Simulation summary

Compound  Space group  Case  Theory  Remark  Result  lab value
stannite copper cadmium germanium selenide  -  -  HSE  -  calculated maximum bandgap in the neighbourhood of the Fermi energy 0.921 eV; calculated ε(lowest unoccupied) − ε(highest occupied) 0.921 eV  band gap 1.2 eV (tetragonal stannite, single crystal, 300 K, optical absorption)
KCuBi2S4  P21  Ag substituting for Cu, 1 in 4  DSH+SOC  -  calculated maximum bandgap in the neighbourhood of the Fermi energy 1.034 eV; calculated ε(lowest unoccupied) − ε(highest occupied) 1.034 eV  -
Pb4CdSe2Te3  Cm, no. 8  -  GGA-PBEsol  -  calculated maximum bandgap in the neighbourhood of the Fermi energy 0.473 eV; calculated ε(lowest unoccupied) − ε(highest occupied) 0.473 eV  -
fergusonite lanthanum niobate  -  lanthanum-site tantalum, site fraction 1/4  TASK  -  calculated maximum bandgap in the neighbourhood of the Fermi energy 3.274 eV; calculated ε(lowest unoccupied) − ε(highest occupied) 0.330 eV  undoped LaNbO4 (monoclinic fergusonite, C2/c): band gap 4.35 eV (powder, UV-vis diffuse reflectance)
MgBeSi2As4  I-4, no. 82  neutral missing silicon atom (site 2 of 2), supercell size: 64 atoms  HSE  -  calculated maximum bandgap in the neighbourhood of the Fermi energy 0.839 eV; total magnetization of the cell 2 μ_B; largest atomic spin magnetic moment 0.199 μ_B  -
Ga4AlP2As3  P1, no. 1  -  HSE  -  calculated maximum bandgap in the neighbourhood of the Fermi energy 2.066 eV; calculated ε(lowest unoccupied) − ε(highest occupied) 2.066 eV  -
BaTiO3  C2221  -  r²SCANh  -  calculated maximum bandgap in the neighbourhood of the Fermi energy 3.339 eV; calculated ε(lowest unoccupied) − ε(highest occupied) 3.339 eV  BaTiO3 (perovskite): band gap 3.2 eV (approximate, undoped)
HgAl2S4  I-4  -  HSE  -  calculated maximum bandgap in the neighbourhood of the Fermi energy 3.209 eV; calculated ε(lowest unoccupied) − ε(highest occupied) 3.209 eV  -
Ti2Ni2AlBi  I-42d  -  optB88-vdW  -  calculated maximum bandgap in the neighbourhood of the Fermi energy 0.495 eV; calculated ε(lowest unoccupied) − ε(highest occupied) 0.495 eV  -
GST124  Pbam, no. 55  neutral antimony-on-germanium antisite defect, supercell size: 28 atoms  HSE  -  calculated maximum bandgap in the neighbourhood of the Fermi energy 0.262 eV; calculated ε(lowest unoccupied) − ε(highest occupied) 0.000 eV  -
CdSiAsP  I212121  neutral As-on-P antisite, 32-atom cell  HSE  -  calculated maximum bandgap in the neighbourhood of the Fermi energy 1.839 eV; calculated ε(lowest unoccupied) − ε(highest occupied) 1.839 eV  -
In2Ga3AsSb4  Imm2, no. 44  -  HSE  -  calculated maximum bandgap in the neighbourhood of the Fermi energy 0.284 eV; calculated ε(lowest unoccupied) − ε(highest occupied) 0.284 eV  -
NbSe2IBr  P-1  Te substituting for I, 1 in 6  HSE06+D3(BJ)  doubtful  calculated maximum bandgap in the neighbourhood of the Fermi energy 0.781 eV  -
Cs4ClI3  Cmmm, no. 65  -  DD-RSH-CAM  -  calculated maximum bandgap in the neighbourhood of the Fermi energy 6.651 eV; calculated ε(lowest unoccupied) − ε(highest occupied) 6.651 eV  -
YSc3Al2N6  P-3m1, no. 164  neutral missing yttrium atom, supercell size: 48 atoms  HSE  doubtful: the moment doesn't fit the electron count, so bands are partly filled on this k-mesh  calculated maximum bandgap in the neighbourhood of the Fermi energy 1.094 eV; calculated ε(lowest unoccupied) − ε(highest occupied) 0.000 eV; total magnetization of the cell 2.5 μ_B; largest atomic spin magnetic moment 0.229 μ_B  -
tavorite-type HFeSO5  -  neutral missing sulfur atom, supercell size: 32 atoms  r²SCAN  not the ground state  calculated maximum bandgap in the neighbourhood of the Fermi energy 0.572 eV; calculated ε(lowest unoccupied) − ε(highest occupied) 0.000 eV  -
Sr3Ga2P4  C2/c  -  r²SCAN  -  calculated maximum bandgap in the neighbourhood of the Fermi energy 1.427 eV; calculated ε(lowest unoccupied) − ε(highest occupied) 1.427 eV  -
Cs3TeO4F  P-43m, no. 215  -  DD-r²SCANH  -  calculated maximum bandgap in the neighbourhood of the Fermi energy 7.597 eV; calculated ε(lowest unoccupied) − ε(highest occupied) 7.597 eV  -
AgNCO  P21/m, no. 11  silver-site nickel, site fraction 1/8  HSE  -  calculated maximum bandgap in the neighbourhood of the Fermi energy 2.662 eV; calculated ε(lowest unoccupied) − ε(highest occupied) 2.662 eV; total magnetization of the cell 1 μ_B; largest atomic spin magnetic moment 0.944 μ_B  -
ZnSbI  Cmcm  neutral I-on-Zn antisite, 30-atom cell  r²SCAN+D4  -  calculated maximum bandgap in the neighbourhood of the Fermi energy 0.872 eV; calculated ε(lowest unoccupied) − ε(highest occupied) 0.000 eV  -
Ge4Si  Cm, no. 8  silicon-site boron (site 2 of 2), site fraction 1/6  HSE  -  calculated maximum bandgap in the neighbourhood of the Fermi energy 0.902 eV; calculated ε(lowest unoccupied) − ε(highest occupied) 0.000 eV  undoped Ge0.8Si0.2 (diamond, random alloy, Fd-3m): band gap 0.85 eV (300 K)
RuAl2  I4/mmm, no. 139  aluminum-site magnesium, site fraction 1/18  HSE  -  calculated maximum bandgap in the neighbourhood of the Fermi energy 0.362 eV; calculated ε(lowest unoccupied) − ε(highest occupied) 0.000 eV  undoped RuAl2 (Fddd): band gap 0.3 eV (polycrystal, 95% dense, Arrhenius fit of resistivity above 500 K)
CdHgSeTe  P1, no. 1  -  HSE  -  calculated maximum bandgap in the neighbourhood of the Fermi energy 0.464 eV; calculated ε(lowest unoccupied) − ε(highest occupied) 0.464 eV  -
chalcopyrite AGSe  -  -  DSH  -  calculated maximum bandgap in the neighbourhood of the Fermi energy 1.820 eV; calculated ε(lowest unoccupied) − ε(highest occupied) 1.820 eV  band gap 1.79 eV